DFT results

compound; space group; case; theory; remark; result; experiment
InVO4; I41/amd; -; GGA-PBEsol; without LO-TO splitting; maximum zone-center phonon frequency (no LO-TO splitting) 908 cm⁻¹; InVO4 (Cmcm): highest zone-centre phonon = 918 cm⁻¹ (Raman)
aluminium tantalate; I41md; -; r²SCAN; -; theoretical energy band gap 3.2 eV; -
AcTe3; Cmcm; -; r²SCAN+rVV10; -; "photon-energy span of the hyperbolic band 2.09 eV; chroma √(a*² + b*²) 35; lightness index L* 78; a* 3; colour coordinate b* 35; lowest plasma energy ħω_p over all polarisations 0.50 eV"; -
potassium disilicate; C2/c; gap: G0W0; G₀W₀@r²SCAN; -; theoretical smallest direct gap from G₀W₀, neglecting the electron–hole interaction 7.67 eV; -
Ba6PbBi2; I4/mmm; -; r²SCAN; -; magnetic moment per atom 0.2 Bohr magnetons per atom; -
Be3GaLiS5; P1; start: r²SCAN; GW (G₀W₀@r²SCAN); -; theoretical energy band gap 4.9 eV; -
La2MgO4; Cmce; -; r²SCAN+rVV10; -; electron effective mass 0.90 m₀; -
Ac2Al2I; P63/mmc; -; r²SCAN; -; electron-phonon resistivity at 300 K 32 μΩ-cm; -